Simulation summary

With SevenNet-0 (machine-learned potential), we obtain for Mn<sub>2</sub>BaPAs (I4mm) a mean atomic volume of 20 Å³ per atom.
With GGA-PBEsol, we obtain for CaGeF6 (Fm-3m) (at 4 GPa) a lowest Γ-point phonon frequency excluding acoustic modes (imaginary reported as negative) of -76.43 cm-1, a mean high-frequency relative permittivity of 1.939, a n<sub>avg</sub> (long-wavelength limit, mean over directions) of 1.393 and a n<sub>e</sub> − n<sub>o</sub> of 0.000.
Calculations on RbLi2InBr4Cl2 (P-1) with r²SCAN yield a mean high-frequency relative permittivity of 2.735 and a n<sub>avg</sub> (long-wavelength limit, mean over directions) of 1.654.
Calculations on zinc silicide (Zn<sub>2</sub>Si) (P-3m1) (lattice parameters set to Zn<sub>2</sub>Ga values) with GGA-PBEsol yield a resistivity–mean free path product in the basal plane of 5.959 10⁻¹⁶ Ω m² and a (ρλ)_c of 7.839 10⁻¹⁶ Ω m².
Calculations on titanium gallium nitride (Ti<sub>2</sub>GaN) (R-3m) with r²SCAN yield an electronic DOS in a window of about ±0.2 eV centered on the Fermi energy of 0.404 states/eV per atom and a mean Fermi velocity ⟨v<sub>F</sub>⟩ of 3.559 10⁵ m/s.
With HSE, we obtain for intermetallic CaMg<sub>2</sub>Cu<sub>2</sub> (I4/mmm) (remark: without LO-TO splitting) an ω<sub>max</sub>(Γ) of 278 cm-1.
Calculations on Be<sub>4</sub>MgS<sub>2</sub>Se<sub>3</sub> (Imm2) with PET-MAD-S 1.6 (machine-learned potential) yield a lowest Γ-point phonon frequency excluding acoustic modes (imaginary reported as negative) of 66.82 cm-1.
Calculations on m-ZrO<sub>2</sub> with HSE yield a computed energy band gap of 5.2 eV. Experiment gives it a band gap of 5.5 eV.